| Crystal | Symmetry | Case | measured | Method | Remark | Result |
|---|---|---|---|---|---|---|
| orthorhombic Ag2TeS2Se | Cmc2_1, No. 36 | (0 1 0)-oriented surface, 12.6 Å thin film | - | HISS | - | ionization energy 6.5 eV |
| In4AlP4Sb | I-4m2 | - | - | PET-OMat-S (machine-learned potential) | - | lowest zone-centre optic mode frequency (negative when imaginary) 35.96 1/cm |
| delta-GaSe | P63mc | sheet, 1 layer | GaSe (P-6m2): ionisation energy = 5.4 eV (ultraviolet photoemission in ultrahigh vacuum) | DFT-LDA | - | ionization energy 5.8 eV |
| monoclinic Zr2Sn3S7Se3 | Cm, No. 8 | - | - | TM | - | electron effective mass m* 0.83 m₀ |
| orthorhombic Au12In3Bi | Amm2, No. 38 | neutral Au vacancy (VAu) (site 4 of 7), 32 atoms/cell | - | HSE06 hybrid DFT | - | mean density of states in a window of roughly ±0.4 eV centred on E_F 0.250 states/eV per atom |
| trigonal Mg7In4Sn | P-3m1, No. 164 | neutral antisite Mg on the In sublattice (MgIn) (site 1 of 2), vs. pure elements, 48 atoms/cell | - | mBEEF | doubtful: it includes the strain energy of another functional's geometry | energy of formation 0.2 eV |
| rhombohedral YTlSeTe | R3m, No. 160 | neutral Y vacancy (VY), 28 atoms/cell | - | r2SCAN meta-GGA | - | mean radial displacement of the defect's first coordination shell (positive outward) 0.114 Å; largest displacement of a host atom 0.826 Å |
| rhombohedral MnNiSTe | R3m, No. 160 | - | - | PBEsol+DMFT | - | largest local d moment surviving at long times in the paramagnet 3.969 Bohr magnetons; max. instantaneous d moment 4.075 Bohr magnetons |
| Pd3Cu13 | Amm2 | neutral Pd vacancy (next to 11 Cu and 1 Pd), 32-atom cell | - | r2SCAN meta-GGA | - | mean radial displacement of the defect's first coordination shell (positive outward) -0.059 Å; largest displacement of a host atom 0.086 Å |
| tetragonal MgTiPd | P4/nmm, No. 129 | neutral Mg vacancy (VMg), vs. pure elements, 54 atoms/cell | - | r2SCAN+rVV10 | doubtful | energy of formation 1.6 eV |
| tetragonal Ag4Zn5 | I4/mmm, No. 139 | (1 0 0)-oriented surface, 12.4 Å thin film | - | r2SCAN meta-GGA | - | work function φ 4.2 eV |
| BaZn2InSn | - | (100) film, about 9 Å thick, orientation given in the ordered crystal's axes, with thallium in place of the outermost indium | - | HSE06 hybrid DFT | - | calculated bandgap energy 0.0 eV |
| monoclinic LiH3S2 | C2/m, No. 12 | - | - | MACE-MPA-0+D3(BJ) (machine-learned potential) | doubtful: it relaxed to a cell whose proportions differ from the given one's by over 8% | mean atomic volume 16 A^3/atom |
| orthorhombic Cs2LiSb | Cmcm, No. 63 | (0 1 0)-oriented surface, 21.8 Å thin film | - | HISS | - | ionization energy 2.7 eV |
| AgZn3InS5 | P1 | Mg substituting for Zn (site 1 of 6), 1 in 12 | - | MACE-MPA-0 (machine-learned potential) | - | energy of substitution -1.2 eV |
| triclinic Cu4Hg2Si2Te5S3 | P1, No. 1 | - | - | PET-MAD-S 1.6+D3(BJ) (machine-learned potential) | - | shear sound speed (polycrystalline) 1.788 km s⁻¹; Θ_D (elastic) 206.4 K |
| hexagonal Ca6Pd2Ge | P-62m, No. 189 | (10-10)-oriented surface, 6.7 Å thin film | - | optB88-vdW | - | mean density of states in a window of roughly ±0.2 eV centred on E_F 0.984 states/eV per atom |
| tetragonal CrPdAg2 | P4/mmm, No. 123 | - | - | HSE06 hybrid DFT | - | shear sound speed (polycrystalline) 2.079 km s⁻¹; Θ_D (elastic) 271.8 K |
| Ru2Ni2Cu3 | R3m | - | - | PET-OMat-S (machine-learned potential) | - | E_f 0.1 eV atom⁻¹ |
| tetragonal MnRh2Si | I4/mmm, No. 139 | - | - | r2SCAN meta-GGA | - | mean density of states in a window of roughly ±0.4 eV centred on E_F 0.314 states/eV per atom; spin polarisation in the vicinity of the Fermi level 1.65 %; highest spin moment of any atom 3.823 Bohr magnetons |
| monoclinic ZnInGa | C2/m, No. 12 | - | - | DFT (PBEsol) | - | bulk modulus K 57 GPa |
| orthorhombic SrHfO3 | Cmcm, No. 63 | Ca-for-Sr substitution (CaSr) (4-fold site), 1-in-8 replacement | - | DFT (PBEsol) | - | energy of substitution 0.1 eV |
| stannite Cu2CdSnSe4 | - | Pd-for-Cu substitution (PdCu), 1-in-8 replacement | - | r2SCAN+rVV10 | doubtful | cell spin magnetic moment 0.333 Bohr magnetons; highest spin moment of any atom 0.138 Bohr magnetons |
| tetragonal WFe5Al4 | P4/mmm, No. 123 | (1 1 0)-oriented surface, 8.1 Å thin film | - | DFT (PBEsol) | - | net spin moment 0.4 μB per atom |